Cd_{Mo} (site 2 of 2) in Mo2 O9 Zn3 in P21/m (1/4 substitution) was studied in r2SCAN, where its cell length a equals 7.774 angstrom, its cell parameter along the b axis equals 7.125 angstrom, its c-axis lattice parameter equals 8.396 angstrom, its avg. dopant–NN distance (4 neighbors) equals 2.157 angstrom and its change in cell volume per atom equals 1.004 %.
Al4 N3 P1 in Cmc21 was studied in HSE06, where its cell length a equals 6.657 angstrom, its cell parameter along the b axis equals 11.35 angstrom and its c-axis lattice parameter equals 5.248 angstrom.
Rb2KOCl in Cmcm was studied in HSE06, where its cell length a equals 4.173 angstrom, its cell parameter along the b axis equals 14.36 angstrom, its c-axis lattice parameter equals 9.878 angstrom, its calculated density equals 2.934 g/cm3, its mean nearest-neighbour (NN) spacing equals 2.807 angstrom and its separation of the closest pair of atoms equals 2.652 angstrom.
1T-TiSe2 in P-3m1 was studied in r2SCAN+rVV10, where its cell length a equals 3.546 angstrom and its c-axis lattice parameter equals 6.095 angstrom. When TiSe2 (P-3m1) is measured, a = 3.539, c = 6.008 Å (1T high-temperature phase, single crystal, 300 K, synchrotron single-crystal XRD).
Within HSE06, Al1 O4 W1 in C2/m is found to have a cell length a of 9.097 angstrom, a cell parameter along the b axis of 5.707 angstrom and a c-axis lattice parameter of 4.553 angstrom. When it is measured, a = 9.069, b = 5.705, c = 4.541 Å (X-ray diffraction, on the paper's own axes).
Within r2SCAN, Te substituting for Cu in chalcopyrite CuAlS2 in I-42d (1 in 8) is found to have a cell length a of 5.386 angstrom, a c-axis lattice parameter of 10.51 angstrom, an avg. dopant–NN distance (4 neighbors) of 2.713 angstrom and a change in cell volume per atom of 3.951 %.
Bi_{Te} (next to 2 Cu and 2 Zr) in Cu2 Te3 Zr1 in C2/m (1/12 substitution) was studied in r2SCAN, where its cell length a equals 20.57 angstrom, its cell parameter along the b axis equals 4.054 angstrom, its c-axis lattice parameter equals 7.369 angstrom, its avg. dopant–NN distance (4 neighbors) equals 2.824 angstrom and its change in cell volume per atom equals -0.608 %.
Pd substituting for Cu in Au5Cu2InSn8 in P-1 (1 in 4) was studied in r2SCAN, where its cell length a equals 4.346 angstrom, its cell parameter along the b axis equals 7.604 angstrom, its c-axis lattice parameter equals 11.76 angstrom, its avg. dopant–NN distance (8 neighbors) equals 2.771 angstrom and its change in cell volume per atom equals 0.355 %.
P_{N} (site 4 of 6) in N6 Ta3 Ti1 W2 in P3m1 (5.56% P substitution) was studied in r2SCAN, where its cell length a equals 2.937 angstrom, its c-axis lattice parameter equals 17.23 angstrom, its avg. dopant–NN distance (6 neighbors) equals 2.370 angstrom and its change in cell volume per atom equals 2.433 %.
Mo1 S8 Ti1 V2 in Pmm2 was studied in r2SCAN+D3(BJ), where its cell length a equals 3.202 angstrom, its cell parameter along the b axis equals 11.96 angstrom and its c-axis lattice parameter equals 5.579 angstrom.
Pd_{Ni} in Al3 Cu1 Ni1 Pt3 in R3 (1/4 substitution) was studied in r2SCAN, where its cell length a equals 6.771 angstrom, its c-axis lattice parameter equals 8.433 angstrom, its avg. dopant–NN distance (13 neighbors) equals 2.780 angstrom and its change in cell volume per atom equals 0.887 %.
Pd_{Cu} (next to 4 Cr and 8 Pt) in Cr1 Cu3 Pt4 in C2/m (1/12 substitution) was studied in PBEsol, where its cell length a equals 5.459 angstrom, its cell parameter along the b axis equals 5.459 angstrom, its c-axis lattice parameter equals 7.726 angstrom, its avg. dopant–NN distance (12 neighbors) equals 2.692 angstrom and its change in cell volume per atom equals 0.675 %.
O_{S} (4-fold site) in S2 Sn1 Zn1 in P63mc (6.25% O substitution) was studied in r2SCAN+rVV10, where its cell length a equals 3.786 angstrom, its c-axis lattice parameter equals 14.60 angstrom, its avg. dopant–NN distance (4 neighbors) equals 2.242 angstrom and its change in cell volume per atom equals -2.698 %.
Within r2SCAN, Sc_{Al} (site 1 of 5) in Al5 Ga3 N7 P1 in P3m1 (1/15 substitution) is found to have a cell length a of 3.231 angstrom, a c-axis lattice parameter of 21.06 angstrom, an avg. dopant–NN distance (4 neighbors) of 2.092 angstrom and a change in cell volume per atom of 1.367 %.
Au1 Co1 Na4 O5 in Cmcm was studied in r2SCAN, where its cell length a equals 9.422 angstrom, its cell parameter along the b axis equals 5.774 angstrom and its c-axis lattice parameter equals 10.45 angstrom.
Within r2SCAN, Na_{Cd} in rock salt CdO (12.5% Na substitution) is found to have a cell length a of 4.680 angstrom, an avg. dopant–NN distance (6 neighbors) of 2.368 angstrom and a change in cell volume per atom of -1.647 %.
ordered SrPtGa0.5Al0.5 in C2/c was studied in PBEsol, where its cell length a equals 8.762 angstrom, its cell parameter along the b axis equals 14.23 angstrom and its c-axis lattice parameter equals 6.173 angstrom.
Ag3 Al1 Au12 in P4/mmm was studied in r2SCAN, where its cell length a equals 4.136 angstrom and its c-axis lattice parameter equals 16.15 angstrom.
Within HSE06, Bi1 Cs1 Li1 Tl1 in R3m is found to have a cell length a of 4.922 angstrom, a c-axis lattice parameter of 21.80 angstrom, a calculated density of 6.028 g/cm3, a mean nearest-neighbour (NN) spacing of 3.215 angstrom and a separation of the closest pair of atoms of 2.846 angstrom.
ordered Ga0.25Al0.75P0.75As0.25 in Amm2 was studied in r2SCAN, where its cell length a equals 3.904 angstrom, its cell parameter along the b axis equals 7.804 angstrom and its c-axis lattice parameter equals 11.03 angstrom.
Within r2SCAN, Ge_{Sb} in C1 Nb2 Sb1 in R-3m (1/13 substitution) is found to have a cell length a of 3.304 angstrom, a c-axis lattice parameter of 20.31 angstrom, an avg. dopant–NN distance (12 neighbors) of 3.104 angstrom and a change in cell volume per atom of -0.881 %.
Na2 O6 Te1 Ti1 in R-3 was studied in r2SCAN, where its cell length a equals 5.372 angstrom and its c-axis lattice parameter equals 13.19 angstrom.
ordered CdS0.25Se0.75 in Amm2 was studied in r2SCAN, where its cell length a equals 4.292 angstrom, its cell parameter along the b axis equals 8.587 angstrom and its c-axis lattice parameter equals 12.13 angstrom.
Ca_{Sc} (next to 5 S and 1 Se) in ordered Sc2S2.5Se0.5 in C2/m (6.25% Ca substitution) was studied in PBEsol, where its cell length a equals 16.12 angstrom, its cell parameter along the b axis equals 3.709 angstrom, its c-axis lattice parameter equals 7.520 angstrom, its avg. dopant–NN distance (6 neighbors) equals 2.779 angstrom and its change in cell volume per atom equals 0.245 %.